DFT results

Crystal; Space group; System; Functional; Remark; Result; measured
hexagonal zinc telluride; P6₃mc; Fe_Zn defect, doped with 5.56% iron; HSE06; doubtful; theoretical largest energy gap near the Fermi level 2.248 eV; ZnTe (P63mc): band gap 2.3 eV (nanostructure, micro-photoluminescence of single nanowires at room temperature)
rhombohedral Zn₃Be₂S₃Se₂; R3m; V_S⁰ defect (next to 3 Be and 1 Zn), 40 atoms per supercell; DD-r²SCANH; -; "theoretical largest energy gap near the Fermi level 2.610 eV; theoretical ε(lowest unoccupied) − ε(highest occupied) 2.610 eV"; -
NaYTl2Cl6; R-3; -; HISS; -; "theoretical largest energy gap near the Fermi level 5.635 eV; theoretical ε(lowest unoccupied) − ε(highest occupied) 5.635 eV"; -
rhombohedral HfPbSc₂O₆; R3; Mg_Sc defect (site 2 of 2), 1/8 substitution; HSE06; -; "theoretical largest energy gap near the Fermi level 3.072 eV; theoretical ε(lowest unoccupied) − ε(highest occupied) 0.916 eV; total spin magnetic moment of the cell 1 μ_B; largest on-site spin moment 0.190 μ_B"; -